- MoNbPd4 (110) [No. 47], 9.0 Å film: DFT-PBEsol surface formation energy 2.1 J/m2
- GeLaNRu2 (100) [No. 63], 5.9 Å film: rev-vdW-DF2 (remark: doubtful: it includes the strain energy of another functional's geometry) surface formation energy 1.9 J/m2
- Al2PdPt8 (100) [No. 12], 13.3 Å film: DFT-r2SCAN mean density of states in a window of roughly ±0.2 eV centred on E_F 0.684 states/eV per atom
- C3HfTa3 [No. 160], niobium incorporated on the tantalum sublattice (site 3 of 3), 1 in 12: SevenNet-0 (machine-learned potential) substitution energy 0.1 eV
- half-Heusler PtSbYb (110), 4.6 Å film: DFT-HSE06 E_vac − E_F 3.3 eV
- Ta3Mo5 [I4mm], (100) surface, 6.7 Å film: r²SCAN+SOC (remark: doubtful: it includes the strain energy of another functional's geometry) surface formation energy 3.1 J/m2
- AgBa2In4Zn3 [No. 115]: DFT-r2SCAN mean density of states in a window of roughly ±0.4 eV centred on E_F 0.500 states/eV per atom
- 1T-silicon ditelluride [No. 164], niobium incorporated on the silicon sublattice, 1 in 18: optB88-vdW (remark: doubtful) mean density of states in a window of roughly ±0.4 eV centred on E_F 0.472 states/eV per atom
- CdIn4SSb4 (11-20) [No. 160], 4.5 Å film: DFT-HSE06 ionisation energy 5.3 eV
- F3GeK [No. 11]: r²SCAN+SOC (remark: doubtful) electron band mass 1.34 mₑ
- H3LiO2 [No. 12]: r²SCAN+D3(BJ) average volume per atom 7 A^3/atom [observed: volume 7.59 Å³/atom (diffraction)]
- Fe5Pd4Pt (110) [No. 123], 7.6 Å film: DFT-HSE06 calculated electronic band gap 0.0 eV
- Bi4Sc5Sn [No. 87]: PET-MAD-S 1.6 (machine-learned potential) (remark: without LO-TO splitting) maximum zone-center phonon frequency (no LO-TO splitting) 203 1/cm
- AsGe3P2 [No. 12], 2D sheet, 2 layers: GLLB-SC calculated electronic band gap 1.7 eV
- Ta2Ti6Si5Ge3 [Pm], Mo substituting for Ta (next to 3 Ge, 5 Si, 2 Ta and 2 Ti), 1 in 4: PET-MAD-S 1.6 (machine-learned potential) substitution energy 0.4 eV
- CoFe2MnNi2 [No. 123]: DFT-PBEsol a-axis lattice constant 2.438 Å, unit-cell edge length c 10.62 Å, mass per unit volume 9.027 g/cc, mean NN distance 2.438 Å, smallest interatomic separation 2.438 Å